Relaxed structures from a DFT study of interstitial Ti in Bi2Te3 (R-3m)

They can include metastable forms and reference structures, such as a clean host or a free molecule. Learned potentials proposed many of the starting structures, and made any amorphous part.

A periodic cell (Bi20Te30Ti, charge -1, net moment 1 μB), relaxed in DD-RSH-CAM:
51
Lattice="-10.9873 3.8061 0 -2.1975 6.3435 -10.4599 -2.1975 -8.8809 -10.4599" pbc="T T T"
Bi -13.155 -0.021 -18.902
Bi -8.78 -0.012 -18.881
Te -10.975 -1.277 -17.153
Te -13.233 2.495 -17.171
Te -6.626 -1.314 -17.148
Te -8.866 2.555 -16.919
Te -13.156 -2.542 -14.289
Te -8.752 -2.483 -14.259
Te -4.392 -2.505 -14.252
Te -6.57 1.362 -14.277
Te -8.744 5.005 -14.307
Te -10.992 1.316 -14.241
Te -13.146 5.074 -14.243
Bi -13.224 -0.025 -12.552
Bi -13.171 7.574 -12.551
Bi -10.976 -3.788 -12.536
Bi -6.585 -3.773 -12.508
Bi -8.784 0.035 -12.513
Bi -4.388 0.044 -12.502
Bi -11.019 3.742 -12.453
Bi -6.531 3.985 -12.422
Te -4.417 -5.181 -10.561
Te -8.771 -5.103 -10.495
Te -10.965 -1.289 -10.477
Te -2.223 -1.313 -10.489
Te -4.383 2.512 -10.451
Te -11.015 6.349 -10.486
Te -6.594 -1.236 -10.439
Te -8.76 2.547 -10.447
Te -6.574 6.415 -10.397
Bi -2.231 -6.443 -8.458
Bi -8.769 -2.573 -8.421
Bi -6.574 1.202 -8.385
Bi -10.969 1.26 -8.428
Bi -2.19 1.268 -8.354
Bi -4.4 5.045 -8.397
Bi -8.77 5.061 -8.374
Bi -4.395 -2.691 -8.35
Te -8.814 -0.07 -6.68
Te -11.002 3.727 -6.658
Te -6.623 3.786 -6.663
Te -2.186 3.773 -6.671
Te -2.18 -3.898 -6.63
Te -4.425 0.299 -6.398
Ti -4.431 -2.36 -5.482
Te -2.16 -1.29 -3.973
Te -8.734 2.544 -3.792
Te -4.395 2.605 -3.805
Bi -6.551 1.302 -2.079
Bi -2.233 1.344 -2.052
Te -10.989 3.792 -0.019

A periodic cell (Bi20Te30Ti, net moment 4 μB), relaxed in DD-RSH-CAM:
51
Lattice="-10.9873 3.8061 0 -2.1975 6.3435 -10.4599 -2.1975 -8.8809 -10.4599" pbc="T T T"
Bi -8.775 -0.088 -18.861
Bi -13.173 -0.021 -18.879
Te -11.005 -1.308 -17.102
Te -6.62 -1.316 -17.085
Te -13.217 2.502 -17.149
Te -8.839 2.526 -17.053
Te -13.159 -2.502 -14.289
Te -8.795 -2.493 -14.289
Te -4.385 -2.475 -14.277
Te -6.568 1.207 -14.297
Te -10.984 1.344 -14.294
Te -13.147 5.092 -14.261
Bi -6.603 -3.781 -12.57
Bi -13.208 0.009 -12.574
Bi -10.992 -3.784 -12.51
Bi -8.825 0.012 -12.54
Bi -4.386 0.032 -12.496
Bi -11.005 3.774 -12.496
Bi -13.154 7.562 -12.538
Bi -6.552 3.9 -12.436
Te -8.774 -5.064 -10.472
Te -4.418 -5.108 -10.514
Te -10.992 -1.269 -10.466
Te -6.61 -1.256 -10.485
Te -13.187 2.526 -10.479
Te -10.979 6.345 -10.463
Te -2.204 6.334 -10.456
Te -8.781 2.545 -10.447
Te -4.369 2.525 -10.438
Te -6.564 6.374 -10.417
Bi -2.245 -6.444 -8.455
Bi -4.427 -2.633 -8.488
Bi -8.817 -2.484 -8.398
Bi -6.587 1.232 -8.422
Bi -10.962 1.297 -8.421
Bi -2.16 1.258 -8.376
Bi -4.379 5.046 -8.356
Bi -8.766 5.064 -8.358
Te -2.205 -3.893 -6.702
Te -8.819 -0.019 -6.661
Te -6.601 3.744 -6.652
Te -4.41 0.106 -6.594
Te -10.984 3.729 -6.63
Te -2.182 3.767 -6.637
Ti -4.394 -2.526 -5.257
Te -2.148 -1.255 -3.878
Te -6.577 -1.187 -3.765
Te -8.75 2.574 -3.78
Te -4.362 2.584 -3.846
Bi -2.206 1.363 -2.061
Bi -6.537 1.365 -2.018
